formula & space group & case & theory & remark & result & experiment \\
\hline
Ba3N2O12Si6 & Cm, #8 & (010) surface plane & r2SCAN meta-GGA & perhaps lowered by a distortion & surface energy 1.48 J/m² & - \\
Ni3PtN & Pm-3m & (310) surface & r2SCAN meta-GGA & - & surface energy 1.95 J/m² & - \\
scheelite-type barium molybdate(VI) & - & - & HSE06 hybrid DFT & - & computed least direct gap 5.59 eV; computed band gap with spin-orbit coupling 5.58 eV & optical gap 4.43 eV (at an unstated temperature, by optical absorption, on a single crystal), optical gap 4.5 eV (scheelite, powder, ball-milled 5 h at 500 rpm, crystallite size 24 nm, UV-Vis absorption) \\
Ra2ZnTeO6 & Fm-3m & - & HSEsol & - & energy of formation -2.03 eV per atom & - \\
MnRuAl2 & Fm-3m & - & r2SCAN meta-GGA & - & volume 13.6 Å³ per atom & - \\
CsLa3SnTe3 & P2_1/m, #11 & - & r2SCAN+rVV10 & - & volume 38.9 Å³ per atom & - \\
In3Rh2Sb & Fmm2, #42 & - & r2SCAN meta-GGA & - & density 9.37 g/cm³; energy above competing phases 57 meV/atom; cohesive energy 3.84 eV/atom; states at Fermi level 0.39 per eV per atom & - \\
N9Ta7 & Immm, #71 & - & r2SCAN meta-GGA & - & shear modulus 157 GPa; Young's modulus 398 GPa & - \\
Be2CoFe & I4/mmm, #139 & - & r2SCAN meta-GGA & - & density 5.81 g/cm³; energy above competing phases 124 meV/atom; cohesive energy 4.34 eV/atom; states at Fermi level 0.50 per eV per atom & - \\
rock-salt strontium monosulfide & - & - & HSE06 with spin-orbit coupling & - & band gap with spin-orbit coupling in HSE06 3.40 eV; split-off energy of the valence edge in HSE06 0.119 eV; spin splitting at the valence edge in HSE06 0.000 meV; linear coefficient of the valence edge's spin splitting in HSE06 0.00 eV Å; share of Rashba's pattern in the valence edge's spins in HSE06 0.00 %; spin splitting at the conduction edge in HSE06 0.000 meV & band gap 4.1 eV (298 K) \\
calcium dioxide & Pa-3, #205 & - & r2SCAN meta-GGA & - & bulk modulus 101 GPa & - \\
NaNb16O32Sr6 & Pmm2, #25 & - & r2SCAN meta-GGA & - & bulk modulus 109 GPa & - \\
Al7C8Nb16P & P-6m2, #187 & - & r2SCAN meta-GGA & - & shear modulus 111 GPa; Young's modulus 277 GPa & - \\
Au2N2Zr3 & R-3m, #166 & - & r2SCAN meta-GGA & - & volume 15.6 Å³ per atom & - \\
HgSc2HfS6 & C2/m & - & HSEsol & - & volume 24.5 Å³ per atom & - \\
Ba3Hf2Nb2O12 & Pn-3m, #224 & - & HSE06 hybrid DFT & - & volume 14.3 Å³ per atom & - \\
beta-gallium oxide hydroxide & Pmn2_1, #31 & - & the study of doping limits (r2SCAN, against HSE06's band edges) & - & n-type doping limit below the conduction-band bottom 1.32 eV & - \\
Bi2CTi2 & P-3m1, #164 & - & r2SCAN+rVV10 & - & energy of formation -0.56 eV per atom & - \\
CdBe4Te5 & I-4m2 & interstitial H & the study of a defect (r2SCAN+rVV10, against HSE06's band edges) & - & defect's formation energy in mid-gap, under the growth that favours it 1.53 eV & - \\
AsBr3Rb4 & P2_1, #4 & - & diffusion Monte Carlo on cohesion (with LDA's fixed nodes, against r2SCAN+rVV10) & - & correction by diffusion Monte Carlo to the cohesive energy -0.03 eV per atom & - \\
Fe14BeZn & P4/mmm & - & r2SCAN meta-GGA & - & energy of formation 0.00 eV per atom & - \\
Hf2O10Pb3 & Pca2_1, #29 & (010) surface plane & r2SCAN meta-GGA & - & surface energy 1.31 J/m² & - \\
CdCoO3 & Pnma, #62 & - & r2SCAN meta-GGA & - & shear modulus 62 GPa; Young's modulus 162 GPa & - \\
CMgSc2 & R-3m, #166 & - & r2SCAN meta-GGA & the magnetic order is undecided & largest atomic moment 0.46 μB; magnetisation 0.05 T; size of the spin polarisation at Fermi level 2 %; lead of parallel spins over the best other order 0.0 meV per magnetic atom & - \\
Ag16Al7B7MnO32Si & P1, #1 & - & r2SCAN meta-GGA & - & volume 11.2 Å³ per atom & - \\
Sr2SiAs2TeO12 & C2/m & - & HSE06 hybrid DFT & - & energy of formation -1.98 eV per atom & - \\
Al3O6Sr2 & I-43m, #217 & - & r2SCAN meta-GGA & - & density 2.88 g/cm³; energy above competing phases 28 meV/atom; cohesive energy 6.03 eV/atom & - \\
Co16O48SiZn15 & P1, #1 & - & HSE06 hybrid DFT & - & energy of formation -1.17 eV per atom & - \\
SrTe3Tl4 & I4/mcm, #140 & - & r2SCAN+rVV10 & - & density 8.08 g/cm³; energy above competing phases 4 meV/atom; cohesive energy 3.12 eV/atom & - \\
molybdenum sulfoselenide & Pnnm, #58 & - & r2SCAN meta-GGA & - & net moment 0.00 μB per atom & - \\
CsAlW2O8 & P-3m1 & - & r2SCAN meta-GGA & - & density 4.95 g/cm³; energy above competing phases 23 meV/atom; cohesive energy 6.14 eV/atom & - \\
CdZnF4 & I41/a & - & HSE06 hybrid DFT & - & computed band gap 5.88 eV & - \\